Compound & Symmetry & System & Method & Volume [Å³ per atom] & observed \\
\hline
Ir$_{3}$PdPt & R3m & pressurized to 2.5 GPa & SevenNet-l3i5 (machine-learned potential) & 14.8 & - \\
ordered Al$_{0.75}$In$_{0.25}$SF & P3m1 & - & r2SCAN+D3(BJ) & 19.6 & - \\
Ba2Au3Sn4As & P-4m2 & - & HSE & 26.6 & - \\
Si$_{2}$Ti & Cmmm & - & SevenNet-0 (machine-learned potential) & 14.4 & Si2Ti (Fddd): volume 14.14 Å³/atom (diffraction) \\